First-principles data

With G₀W₀@HSE06, we obtain for Na2Ga2GeS6 [No. 43] (at the r2SCAN geometry) a calculated smallest valence-to-conduction band separation at the same k-point of 4.73 eV. Measurements on it find a band gap of 3.1 eV (orthorhombic).
With HSE06 with spin-orbit coupling, we obtain for mixed-valence perovskite CsAuCl3 (geometry optimized at the r²SCAN+rVV10 level) a calculated smallest valence-to-conduction band separation at the same k-point of 1.01 eV.
With HISS, we obtain for PbBiO2Cl [Cmcm] (on the r2SCAN structure) a calculated smallest valence-to-conduction band separation at the same k-point of 3.55 eV. In the lab, it shows an optical gap of 2.45 eV (at an unstated temperature, by diffuse reflectance, on a powder).
Calculations on TiOBr [Pmmn] (on the r2SCAN+U+rVV10 structure) with GLLB-SC yield a calculated smallest valence-to-conduction band separation at the same k-point of 1.38 eV. Measurements on it find a band gap of 2.0 eV (single crystal, transmittance edge).
Calculations on CaI2 [P-3m1] with DFT-PBEsol yield a calculated smallest valence-to-conduction band separation at the same k-point of 4.18 eV.
Calculations on indium fluoride [No. 167] with HSE06+D3 yield a calculated smallest valence-to-conduction band separation at the same k-point of 6.51 eV. In the lab, InF3 (R-3c) shows a band gap of 8.2 eV.
With PBE0, we obtain for Cd3As2 [I41/acd] a calculated smallest valence-to-conduction band separation at the same k-point of 0.53 eV. As measured, it has an optical gap of 0.08 eV (5 K, infrared reflectivity).
With PBE0, we obtain for spinel zinc cobaltite a calculated smallest valence-to-conduction band separation at the same k-point of 4.84 eV. In experiments on ZnCo2O4 (Fd-3m), the band gap is 1.3 eV (film, x-ray photoemission and absorption with optical spectroscopy).